DFT results

When CaAl2O4 (monocalcium aluminate) (#4) is calculated with DFT (r2SCAN), the volume is 13 Å³/atom. As measured, CaAl2O4 (P21/c) has a volume of 12.76 Å³/atom (diffraction).
When a (101)-oriented surface of Sn4SI6 (#12) is calculated with r2SCAN+rVV10 (remark: perhaps lowered by a distortion), the surface energy is 0.2 J/m2.